First-principles data

- Nb6Ta4MoTi in Imm2: PBEsol volume 17 Å³ per atom
- Sc6SnGeN in F-43m: PBEsol volume 19 Å³ per atom
- ordered Ti2PdSi1.5Ge0.5 in Amm2: LDA volume 14 Å³ per atom
- InGa5P4As2 in Cm: SevenNet-0 (machine-learned potential) volume 23 Å³ per atom
- Ag4CuS2 (silver copper sulfide) in R-3m: PET-OMat-S (machine-learned potential) volume 19 Å³ per atom
- K2Rb3AuO2Te in Pmm2: r2SCANh volume 32 Å³ per atom
- TaW2Mo in P4mm: r²SCAN volume 16 Å³ per atom
- W4Mo3 intermetallic in C2/m: PBEsol volume 16 Å³ per atom
- CdHgZnSe3 (cadmium mercury zinc selenide) in Cm: Stillinger-Weber (force field) volume 26 Å³ per atom
- Ag2Cu3 in R-3m: r2SCAN+D4 volume 14 Å³ per atom
- A-type Lu2O3 in P-3m1: r2SCAN+D4 volume 13 Å³ per atom [experimental value: Lu2O3 (I213): volume 14.02 Å³/atom (diffraction)]
- Ca3Mg6Sb2PAs3 in P31m: PBEsol volume 24 Å³ per atom